Calculated properties

We ran PBEsol on ordered Sn$_{0.5}$Si$_{0.5}$O$_2$ (Cmmm) (on the lattice of SnGeO4) and found that its bulk modulus is 160 GPa. When Na$_2$ZrWS$_4$ (P$\bar{6}$m2) is calculated with PET-OMAD-S (machine-learned potential), the lowest optical phonon at the zone centre (negative if imaginary) is 41.27 cm⁻¹. We ran GW (G₀W₀@PBE) on ordered Hf$_{0.25}$Ti$_{0.75}$O$_2$ (Cmmm) and found that its calculated band gap is 3.39 eV. We ran PBE on TaMoC$_2$ (P$\bar{3}$m1) (on the lattice of TaNbC2) and found that its mean distance to the nearest neighbour is 2.274 Å and its mean distance from the Mo site to its 6 nearest neighbours is 2.267 Å. When cubic BAs (F$\bar{4}$3m) (-1.6% biaxial strain in the (001) plane) is calculated with PBEsol (remark: without LO-TO splitting), the highest zone-center phonon is 711 cm⁻¹. Experimentally, unstrained BAs (zinc blende, F-43m) has a highest zone-centre phonon of 697.7 cm⁻¹ (single crystal, Raman spectroscopy). We ran SevenNet-0+D3(BJ) (machine-learned potential) on tetragonal AgI (P4/nmm) and found that its volume is 29.6 Å³ per atom. When AgI (P6mm) is measured, the volume is 34.45 Å³/atom (diffraction). We ran PBEsol on CsRbBi$_2$F$_8$ (P2/m) (-1% biaxial strain in the (010) plane) (remark: doubtful) and found that its hole mass (harmonic mean over directions) is 1.972 m_e. We ran PBEsol on ordered Mg$_{0.5}$Zn$_{0.5}$O (R3m) and found that its static dielectric constant is 7.6. When SnZr$_2$SiO$_8$ (P$\bar{4}$2m) (at 7.5 GPa) is calculated with HSE06@PBE, the calculated smallest direct gap is 4.883 eV. We ran LDA on WMo$_2$VTe$_8$ (Pm) (remark: doubtful: it includes the strain energy of another functional's geometry) and found that its formation energy is -0.23 eV per atom. We ran MACE-MPA-0+D3(BJ) (machine-learned potential) on Cd$_2$HgZn$_3$Se$_6$ (P3m1) (remark: without LO-TO splitting) and found that its highest zone-center phonon is 224 cm⁻¹. We ran HSE06@PBE on ordered Li$_3$P$_{0.5}$As$_{0.5}$ (P$\bar{6}$m2) (+4.5% biaxial strain in the (10-10) plane) and found that its calculated band gap is 1.25 eV. We ran WC on BaPb$_2$S$_3$ (P$\bar{3}$m1) (remark: doubtful) and found that its hole mass (harmonic mean over directions) is 0.289 m_e. We ran PBE on SnRuSe$_4$ (Cmmm) and found that its density of states within about 0.4 eV of the Fermi level is 0.867 states/eV per atom. We ran PBEsol on cubic BaSnO$_3$ (Pm$\bar{3}$m) and found that its calculated smallest direct gap is 1.352 eV. Experimentally, it has a smallest direct gap of 3.1 eV (cubic perovskite, single crystal, optical transmission). When ScCuS$_2$ (P3m1) (-0.8% uniaxial strain along [0001]) is calculated with MACE-MPA-0 (machine-learned potential), the volume is 18.3 Å³ per atom. In the lab, unstrained ScCuS2 (P3m1) shows a volume of 18.40 Å³/atom (diffraction).